Pb2Sn3HgTe6 [C2/m, no. 12], [010] axis strained uniaxially by -2.4% by r²SCAN → distance from mercury to the furthest atom in its first coordination sphere 3.309 angstrom, mean transverse normal strain 0.860 %
CaAg2Se4 [I41/a, no. 88], under 4 GPa by HSE06 → calculated Eg^dir 1.625 eV
W4Mn3 [R-3m, no. 166] by SevenNet-0 (machine-learned potential) → ΔEf 0.02 eV atom⁻¹
Pt2Fe5Pd [Imm2, no. 44] by HSE06 → electronic density of states near the Fermi level (within about 0.2 eV) 0.388 states/eV per atom, spin polarisation of the electronic states near the Fermi level -36.15 %, maximum local spin moment 3.317 Bohr magnetons
C14H16Ag2N6O8 [P-1], at 4 GPa by PET-OMAD-S+D3(BJ) (machine-learned potential) → V/N 8.2 Å³/atom; vs experiment: C14H16Ag2N6O8 (P-1) at ambient pressure: volume = 9.93 Å³/atom (173 K, diffraction)
ordered GeSe0.5Te0.5 [Pmn21, no. 31] by SCAN (remark: doubtful: it includes the strain energy of another functional's geometry) → ΔEf -0.08 eV atom⁻¹
Pd8AgAu [P2/m, no. 10] by HSE03 → V/N 15.5 Å³/atom
C48H20I4 [P-1] by LDA → ΔEf 0.04 eV atom⁻¹